First-principles data

crystal & space group & case & experimental value & theory & result \\
\hline
ordered Ba$_{0.5}$Sr$_{0.5}$Zr$_{0.5}$Ti$_{0.5}$O$_{3}$ & Pmm2 & under uniaxial strain of -0.8% in the [001] direction & - & DFT-PBEsol & unit-cell edge length a 4.072 Å; b 5.721 Å; lattice parameter c 5.674 Å; crystal density 5.780 g/cc; ⟨d$_{NN}$⟩ 2.148 Å; smallest first-neighbour distance of oxygen 1.945 Å \\
Sr$_{2}$LaTaAs$_{4}$ & C2/m & - & - & DFT-PBE & unit-cell edge length a 14.49 Å; b 4.121 Å; lattice parameter c 7.264 Å; crystal density 6.187 g/cc; ⟨d$_{NN}$⟩ 2.839 Å; conventional unit cell angle β 100.3 deg \\
GaAl4BN6 & Cm & at 3 GPa & - & DFT-PBE & unit-cell edge length a 11.21 Å; b 3.050 Å; lattice parameter c 7.178 Å; crystal density 3.815 g/cc; ⟨d$_{NN}$⟩ 1.789 Å \\
211 MAX phase Zr$_{2}$AlC & - & under uniaxial strain of +1% in the [0001] direction & unstrained Zr2AlC (P63/mmc): a = 3.32, c = 14.56 Å, density 5.3 g/cm³ (theoretical density from lattice parameters) & DFT (r2SCAN) & unit-cell edge length a 3.313 Å; lattice parameter c 14.72 Å; crystal density 5.254 g/cc; ⟨d$_{NN}$⟩ 2.492 Å; smallest first-neighbour distance of zirconium 2.297 Å; d$_{max}$ from Zr to its first coordination shell 2.297 Å \\
ZrGeSi2O8 & C2 & -1.5% biaxial strain in the (100) plane & - & DFT-PBEsol & unit-cell edge length a 7.409 Å; b 7.285 Å; lattice parameter c 7.268 Å; crystal density 2.947 g/cc; ⟨d$_{NN}$⟩ 1.674 Å; smallest first-neighbour distance of zirconium 1.940 Å \\
ordered Sn$_{0.5}$Ge$_{0.25}$Si$_{0.25}$O$_{2}$ & C2 & ε$_{biax}$ = -1.5% in the (001) plane & - & DFT-PBEsol & unit-cell edge length a 6.934 Å; b 6.922 Å; lattice parameter c 7.717 Å; crystal density 4.179 g/cc; ⟨d$_{NN}$⟩ 1.742 Å; smallest first-neighbour distance of silicon 1.639 Å \\
ordered Sn$_{0.5}$Ge$_{0.5}$Sb$_{2}$Te$_{4}$ & - & sheet, -0.8% in-plane uniaxial strain perpendicular to the shortest lattice vector & - & DFT-PBE & unit-cell edge length a 4.316 Å; b 7.412 Å; ⟨d$_{NN}$⟩ 2.993 Å; height difference Δz between the highest and lowest atoms 11.38 Å; smallest first-neighbour distance of germanium 2.796 Å; d$_{max}$ from Ge to its first coordination shell 2.838 Å \\
ordered NiGe$_{0.5}$Si$_{0.5}$ & Pmc2$_{1}$ & - & - & DFT-PBE & unit-cell edge length a 3.415 Å; b 5.747 Å; lattice parameter c 5.294 Å; crystal density 6.972 g/cc; ⟨d$_{NN}$⟩ 2.319 Å \\
Pt2Ni2GeSi3 & Pm & -0.8% biaxial strain in the (010) plane & - & DFT-PBEsol & unit-cell edge length a 5.356 Å; b 3.551 Å; lattice parameter c 5.755 Å; crystal density 10.08 g/cc; ⟨d$_{NN}$⟩ 2.369 Å; smallest first-neighbour distance of nickel 2.351 Å \\
Er$_{3}$Ni$_{2}$O$_{7}$ & Cmcm & - & - & PBE+U & unit-cell edge length a 19.29 Å; b 5.504 Å; lattice parameter c 5.235 Å \\
PbTiCSe & R3m & ε$_{biax}$ = +1.5% in the (0001) plane & - & rev-vdW-DF2 & unit-cell edge length a 3.855 Å; lattice parameter c 23.37 Å; crystal density 5.730 g/cc; ⟨d$_{NN}$⟩ 2.168 Å; smallest first-neighbour distance of titanium 1.848 Å; d$_{max}$ from Ti to its first coordination shell 1.848 Å \\
SnSi4C5 & R3m & +3% biaxial strain in the (0001) plane & - & DFT-PBE & unit-cell edge length a 3.290 Å; lattice parameter c 39.15 Å; crystal density 3.952 g/cc; ⟨d$_{NN}$⟩ 1.920 Å; smallest first-neighbour distance of carbon 1.858 Å; d$_{max}$ from C to its first coordination shell 2.093 Å \\
hexagonal CsMgCl$_{3}$ & P6$_{3}$/mmc & under uniaxial strain of -0.75% in the [0001] direction & unstrained CsMgCl3 (P63/mmc): a = 7.269, c = 6.187 Å; unstrained CsMgCl3 (hexagonal, CsNiCl3 type, P63/mmc): density 3.09 g/cm³ (single crystal, X-ray density) & DFT-PBE & unit-cell edge length a 7.454 Å; lattice parameter c 6.212 Å; crystal density 2.929 g/cc; ⟨d$_{NN}$⟩ 2.758 Å; smallest first-neighbour distance of chlorine 2.514 Å; d$_{max}$ from Cl to its first coordination shell 2.514 Å \\
La$_{7}$Fe$_{4}$Ni$_{12}$ & I-42m & - & - & DFT-PBE & unit-cell edge length a 7.331 Å; lattice parameter c 14.76 Å \\
Ru$_{3}$Co$_{5}$ & Pmm2 & ε$_{biax}$ = -3% in the (010) plane & - & DFT (LDA) & unit-cell edge length a 3.413 Å; b 5.145 Å; lattice parameter c 4.833 Å; crystal density 11.70 g/cc; ⟨d$_{NN}$⟩ 2.346 Å; smallest first-neighbour distance of cobalt 2.318 Å \\
BaSrTi2O6 & Cm & +0.8% biaxial strain in the (010) plane & - & DFT-PBEsol & unit-cell edge length a 5.638 Å; b 5.565 Å; lattice parameter c 7.954 Å; crystal density 5.544 g/cc; ⟨d$_{NN}$⟩ 2.051 Å; smallest first-neighbour distance of barium 2.773 Å \\
Ca$_{3}$S$_{2}$Se & P-6m2 & - & - & DFT-PBEsol & unit-cell edge length a 3.988 Å; lattice parameter c 10.27 Å; crystal density 3.092 g/cc; ⟨d$_{NN}$⟩ 2.843 Å \\
TaNbSi2 & R-3m & - & - & DFT-PBEsol & unit-cell edge length a 3.608 Å; lattice parameter c 17.65 Å; crystal density 8.262 g/cc; ⟨d$_{NN}$⟩ 2.549 Å \\
WSSe & R3m & - & - & PBE+D3(BJ) & unit-cell edge length a 3.218 Å; lattice parameter c 18.54 Å; crystal density 8.833 g/cc; ⟨d$_{NN}$⟩ 2.452 Å \\
CuNbO$_{3}$ & R-3c & - & - & DFT-PBE & unit-cell edge length a 5.210 Å; lattice parameter c 14.40 Å; crystal density 6.017 g/cc; ⟨d$_{NN}$⟩ 1.997 Å; smallest first-neighbour distance of oxygen 1.992 Å; d$_{max}$ from O to its first coordination shell 2.019 Å \\
ordered NiSi$_{0.75}$Ge$_{0.25}$ & Pm & ε$_{biax}$ = -1.5% in the (010) plane & - & DFT-PBE & unit-cell edge length a 5.171 Å; b 3.444 Å; lattice parameter c 5.607 Å; crystal density 6.513 g/cc; ⟨d$_{NN}$⟩ 2.297 Å; smallest first-neighbour distance of silicon 2.274 Å \\
Ge$_{2}$As$_{2}$Te$_{5}$ & P-3m1 & - & a = 4.084, c = 17.01 Å (trigonal), density 6.3 g/cm³ (trigonal, X-ray density) & rVV10 & unit-cell edge length a 4.224 Å; lattice parameter c 16.92 Å; crystal density 5.924 g/cc; ⟨d$_{NN}$⟩ 2.960 Å; smallest first-neighbour distance of arsenic 2.892 Å; d$_{max}$ from As to its first coordination shell 3.091 Å \\
BaZrIn6 & P4/mmm & -1% uniaxial strain along [001] & - & DFT-PBEsol & unit-cell edge length a 4.653 Å; lattice parameter c 9.211 Å; crystal density 7.640 g/cc; ⟨d$_{NN}$⟩ 3.181 Å; smallest first-neighbour distance of barium 3.290 Å; d$_{max}$ from Ba to its first coordination shell 3.408 Å \\
rhombohedral BiFeO$_{3}$ & R3c & ε$_{biax}$ = +3.6% in the (0001) plane & unstrained BiFeO3 (R3c): density 8.37 g/cm³; unstrained BiFeO3 (rhombohedral, R3c): a = 5.579, c = 13.872 Å (ceramic, traces of Bi2Fe4O9, XRD Rietveld refinement) & DFT-PBEsol & unit-cell edge length a 5.743 Å; lattice parameter c 13.29 Å; crystal density 8.206 g/cc; ⟨d$_{NN}$⟩ 2.031 Å; smallest first-neighbour distance of iron 1.963 Å; d$_{max}$ from Fe to its first coordination shell 2.158 Å \\